Computed values

According to GGA-PBE, the (11-20) surface plane of hexagonal Al1 B2 (P6/mmm, hexagonal) (thickness t = 9.0 Å) has a specific surface energy of 2.1 J m⁻².

At the HSE06@PBE level, the (11-20) surface plane of 2H-SiC (P63mc, hexagonal) (H-capped slab of thickness 4.6 Å) shows a theoretical VBM–CBM gap of 4.7 eV. Experimentally, bulk SiC (2H, P63mc) has a band gap of 3.2 eV.

At the PET-MAD-S 1.6 (machine-learned potential) level, monoclinic C1 Ge3 Si3 Sn1 (Cm, monoclinic) shows an average volume per atom of 20 A^3/atom.

According to revPBE+D3(BJ), neutral Te(Sb) (3-fold site) in trigonal Bi2 Sb1 Te3 (P3m1, trigonal) (supercell size: 36 atoms) has a theoretical occupied-unoccupied gap of 0.000 eV.

At the WC level, a 2D form of trigonal H1 Si3 (P-3m1, trigonal) (2 layers thick) shows a hole eff. mass (directional harmonic avg.) of 0.216 m_e.

According to PBE+D3(BJ), monoclinic ordered Hf0.5Zr0.5S2 (P2/m, monoclinic) (+2% equibiaxial strain in (100) ∥ hexagonal {0001}) has a length of lattice vector a of 5.697 Å, a unit-cell parameter b of 3.694 Å and a c-axis lattice parameter of 6.394 Å.

According to HSE06@PBE, the (100) surface of CsRbGa2S4 (C2) (17.7 Å film) has an EA of 2.2 eV.

According to r²SCAN, Sn(Ga) (site 2 of 2) in tetragonal Cu1 Ga2 Li1 Se4 (I-4, tetragonal) (1 of 8 replaced) has a length of lattice vector a of 5.747 Å, a c-axis lattice parameter of 11.16 Å, an average distance from the dopant site to its 4 nearest neighbors of 2.699 Å and a volume change per atom of 2.685 %.

At the GGA-PBEsol level, monoclinic Cl1 Cs1 O3 (P21/m, monoclinic) shows a theoretical largest gap near EF of 5.498 eV and a theoretical occupied-unoccupied gap of 5.498 eV.

According to r2SCAN+SOC, Cl(P) in tetragonal Fe1 Li1 P1 (P4/nmm, tetragonal) (1 of 8 replaced) (remark: doubtful: it includes the strain energy of another functional's geometry) has a substitution energy E_sub of 1.7 eV.

According to r2SCAN+rVV10, GeSb2Te4 (R3m) has a theoretical minimum direct band gap of 0.283 eV.

According to r²SCAN, a 2D form of rhombohedral Sb1 Sc1 Se2 Te1 (R3m, rhombohedral) (layer number N = 1) has a hole eff. mass (directional harmonic avg.) of 0.288 m_e.

According to MACE-MPA-0 (machine-learned potential), neutral V(O) (site 1 of 3) in orthorhombic ordered Ge0.75Si0.25O2 (Immm, orthorhombic) (vs. pure elements, 36 atoms/cell) has a defect formation energy of 4.6 eV.

At the GGA-PBE level, the (0001) surface plane of Na3As-type Na3P (thickness t = 13.2 Å) shows an EA of 2.2 eV.

According to r²SCAN, wulfenite (PbMoO4) (I41/a) has a mass density of 6.788 g/cm3, a mean nearest-neighbour distance of 1.918 Å, a length of lattice vector a of 5.461 Å, a c-axis lattice parameter of 12.05 Å and an average distance between Mo and its 4 nearest neighbours of 1.780 Å. Experimentally, it has a density of 6.7 g/cm³ (tetragonal, 298 K) and a = 5.427, c = 12.092 Å (scheelite, 300 K, powder x-ray diffraction).

According to GGA-PBE, Sn(Sb) in tetragonal ordered In0.5Al0.5Sb (P-4m2, tetragonal) (1 of 16 replaced) (remark: doubtful: it includes the strain energy of another functional's geometry) has a substitution energy E_sub of 0.8 eV.